MgZnSe$_2$ (R3m), biaxially strained by +1.6% in the (10$\bar{1}$0) plane
functional: r²SCAN
V/N: 24.9 A^3/atom

KPdF$_6$ (R$\bar{3}$m), [1$\bar{1}$00] axis strained uniaxially by -2.4%
functional: r²SCAN
V/N: 14.1 A^3/atom

Sn4S3Te (Cmmm), at 6 GPa
functional: PBEsol
V/N: 23.2 A^3/atom

Cr$_2$CdC (Cm), ferromagnetic alignment
functional: HISS
remark: doubtful: the cell isn't fully relaxed
V/N: 13.2 A^3/atom

Cu3P (Pm-3m)
functional: r²SCAN
V/N: 20.4 A^3/atom
measured: Cu3P (P63cm): volume 12.61 Å³/atom (diffraction)

C4H6N4O4 (R-3), at 6 GPa
functional: rVV10
V/N: 7.7 A^3/atom
measured: C4H6N4O4 (R-3) at ambient pressure: volume 9.41 Å³/atom (293 K, diffraction)

Sc$_3$CoPt$_2$ (P4/mmm)
functional: LDA
V/N: 15.9 A^3/atom

RbPbRhF$_6$ (F$\bar{4}$3m), pressure: 6 GPa
functional: r²SCAN
V/N: 13.4 A^3/atom

Co$_2$PdSiO$_4$ (Fmm2), biaxially strained by +1.5% in the (001) plane
functional: mBEEF
V/N: 12.1 A^3/atom

SnBi$_2$HfO$_6$ (R3)
functional: AM05
V/N: 15.6 A^3/atom

Y6Cu6InGe2 (C2/m), at 10 GPa
functional: PBEsol
V/N: 17.7 A^3/atom

AgC2N3 (Cmcm), +1% uniaxial strain along [001]
functional: PBEsol
V/N: 14.6 A^3/atom
measured: unstrained AgC2N3 (Pnma): volume 14.53 Å³/atom (diffraction)

AgPtB (P$\bar{3}$m1), [11$\bar{2}$0] axis strained uniaxially by -3%
functional: r²SCAN
V/N: 13.3 A^3/atom

In5AsAlP7 (R3m)
functional: GFN1-xTB (tight binding)
V/N: 24.7 A^3/atom

Cu6Sn5 (C2/c)
functional: PET-OMat-S (machine-learned potential)
V/N: 18.3 A^3/atom
measured: volume 17.78 Å³/atom (diffraction)

Gd3Se2F4 (I4/mmm)
functional: r²SCAN
V/N: 17.5 A^3/atom